GaAl₅Sb₆ (Pm) by mBJ => theoretical widest gap near the Fermi level 1.446 eV, theoretical gap between filled and empty levels 1.446 eV
Ca₃PbF₈ (P4/mmm), bismuth substituting for lead, 1 out of 4 by HSE03 => theoretical widest gap near the Fermi level 4.670 eV, theoretical gap between filled and empty levels 0.000 eV
ordered WSe₁.₂₅S₀.₇₅ (Cm), arsenic substituting for selenium (site 3 of 5), 1 out of 10 by PBE+D3(BJ) => theoretical widest gap near the Fermi level 0.733 eV, theoretical gap between filled and empty levels 0.000 eV
CdZnSn2O6 (R3), neutral Sn vacancy (site 2 of 2), 40-atom cell by PBE => theoretical widest gap near the Fermi level 0.752 eV, theoretical gap between filled and empty levels 0.000 eV
YScInN₃ (P3m1) by HSE06 => theoretical widest gap near the Fermi level 2.206 eV, theoretical gap between filled and empty levels 2.206 eV
potassium lutetium sulfide (R3̄m), neutral sulfur self-interstitial, 28 atoms/cell by r2SCAN => theoretical widest gap near the Fermi level 2.779 eV, theoretical gap between filled and empty levels 2.779 eV [experimental value: KLuS2 (R-3m): optical gap 4.03 eV (at room temperature, by photoluminescence excitation, on Eu-doped single-crystalline platelets)]
ordered Sc₀.₅Al₀.₅N (P3m1) by LDA => theoretical widest gap near the Fermi level 3.068 eV, theoretical gap between filled and empty levels 3.068 eV
molybdenite (molybdenum(IV) sulfide) (P6₃/mmc), chlorine substituting for sulfur, +1.5% (0001) epitaxial strain, dopant fraction 1/16 by r2SCAN => theoretical widest gap near the Fermi level 0.523 eV, theoretical gap between filled and empty levels 0.000 eV
La₂FeAlO₆ (R3̄) by PW91 (remark: doubtful) => theoretical widest gap near the Fermi level 0.646 eV
CdZnS2 (P3m1), neutral S vacancy (next to 1 Cd and 3 Zn), 36-atom cell by PBE => theoretical widest gap near the Fermi level 1.434 eV, theoretical gap between filled and empty levels 1.434 eV
ordered Cd₀.₅Mg₀.₅S₀.₅Se₀.₅ (R3m) by PBEsol => theoretical widest gap near the Fermi level 1.285 eV, theoretical gap between filled and empty levels 1.285 eV
ordered W₀.₅Mo₀.₅Se₂ (P6̄m2) by HSE06@PBE => theoretical widest gap near the Fermi level 1.248 eV, theoretical gap between filled and empty levels 1.248 eV [experimental value: W0.5Mo0.5Se2 (monolayer, P63/mmc): optical gap 1.63 eV (monolayer, 12 K, photoluminescence)]
boron nitride (P6̄m2), oxygen substituting for nitrogen (site 1 of 2), 1 out of 24 by optB88-vdW => theoretical widest gap near the Fermi level 3.935 eV, theoretical gap between filled and empty levels 0.000 eV [experimental value: undoped BN (P-6m2): optical gap 6.04 eV (deep-UV cryogenic micro-photoluminescence of the exciton)]
cinnabar-type mercury oxide, nitrogen substituting for oxygen, -0.75% (0001) epitaxial strain, dopant fraction 1/12 by HSE06@PBE => theoretical widest gap near the Fermi level 1.626 eV, theoretical gap between filled and empty levels 1.626 eV, net spin moment of the cell 1 μB, largest spin moment on one atom 0.277 μB [experimental value: undoped HgO (montroydite, Pnma): band gap 1.9 eV]
CsPb2Br5 (I4/mcm) by LDA => theoretical widest gap near the Fermi level 2.843 eV, theoretical gap between filled and empty levels 2.843 eV [experimental value: optical gap 3.4 eV (tetragonal layered, single crystal, UV-vis absorption)]
ordered PbS₀.₅Se₀.₅ (Pm) by HSE06 => theoretical widest gap near the Fermi level 0.978 eV, theoretical gap between filled and empty levels 0.978 eV [experimental value: PbS0.5Se0.5 (alloy, Fm-3m): band gap 0.33 eV (300 K)]
lead dibromide, antimony substituting for lead in a sheet, with 25% antimony by PBE => theoretical widest gap near the Fermi level 1.271 eV, theoretical gap between filled and empty levels 0.377 eV
willemite-II trisilicon tetranitride, neutral nitrogen vacancy defect, 28 atoms/cell by PBEsol+D3 => theoretical widest gap near the Fermi level 1.804 eV, theoretical gap between filled and empty levels 0.000 eV [experimental value: undoped Si3N4 (amorphous): band gap 5.0 eV (298 K)]
ordered Sn₀.₅Ge₀.₅O (P4/nmm), neutral germanium-on-tin antisite defect, (001)-oriented, in-plane biaxial strain of -0.75%, supercell size 32 atoms by PBE0@PBE => theoretical widest gap near the Fermi level 2.159 eV, theoretical gap between filled and empty levels 2.159 eV
ordered Ga₀.₅Al₀.₅N (P3m1), neutral aluminum vacancy defect, 36 atoms/cell by PBE => theoretical widest gap near the Fermi level 2.206 eV
Os₃Sn₁₅O₁₄ (Cm), neutral tin vacancy defect (site 5 of 11), 32 atoms/cell by r2SCAN => theoretical widest gap near the Fermi level 0.546 eV, theoretical gap between filled and empty levels 0.200 eV
ordered Ga₀.₇₅Al₀.₂₅P₀.₇₅As₀.₂₅ (R3m), neutral phosphorus-on-arsenic antisite defect, 32 atoms/cell by HSE06@PBE => theoretical widest gap near the Fermi level 2.040 eV, theoretical gap between filled and empty levels 2.040 eV
open-framework elemental silicon (Si24) by rSCAN => theoretical widest gap near the Fermi level 0.718 eV, theoretical gap between filled and empty levels 0.718 eV [experimental value: band gap 1.3 eV (open-framework Si24, quasidirect)]
tetragonal scheelite bismuth orthovanadate, germanium substituting for bismuth, 1 out of 4 by HSE06 => theoretical widest gap near the Fermi level 1.512 eV, theoretical gap between filled and empty levels 1.512 eV, net spin moment of the cell 1 μB, largest spin moment on one atom 0.149 μB
defect chalcopyrite mercury gallium sulfide (I4̄) by HSE06@PBE => theoretical widest gap near the Fermi level 2.624 eV, theoretical gap between filled and empty levels 2.624 eV [experimental value: band gap 2.84 eV (defect chalcopyrite, 298 K)]
defect chalcopyrite cadmium gallium telluride by PBE+D3(BJ) => theoretical widest gap near the Fermi level 1.038 eV, theoretical gap between filled and empty levels 1.038 eV
BeCo2O3 (Imm2) by PBE => theoretical widest gap near the Fermi level 0.336 eV
ordered In₀.₂₅Ga₀.₇₅Te₀.₅Se₀.₅ (P3m1), cadmium substituting for indium, 1 out of 4 by r2SCAN+rVV10 => theoretical widest gap near the Fermi level 0.480 eV, theoretical gap between filled and empty levels 0.000 eV
ordered Hf₀.₂₅Zr₀.₅Ti₀.₂₅O₂ (C222), neutral oxygen vacancy defect (next to 1 Ti and 2 Zr), 36 atoms/cell by PBEsol => theoretical widest gap near the Fermi level 2.638 eV, theoretical gap between filled and empty levels 0.368 eV
WSSe (Pm) by PBE0@PBE => theoretical widest gap near the Fermi level 2.053 eV, theoretical gap between filled and empty levels 2.053 eV [experimental value: WSSe (P3m1): optical gap 1.84 eV (film, 1 layer, photoluminescence band centre)]
ScZnAlO4 (R3m) by optB88-vdW => theoretical widest gap near the Fermi level 3.484 eV, theoretical gap between filled and empty levels 3.484 eV
Sc₄In₃N₇ (C2/m), lead substituting for indium (site 1 of 2), with 8.33% lead by HSE03 => theoretical widest gap near the Fermi level 1.266 eV, theoretical gap between filled and empty levels 0.379 eV, net spin moment of the cell 1 μB, largest spin moment on one atom 0.162 μB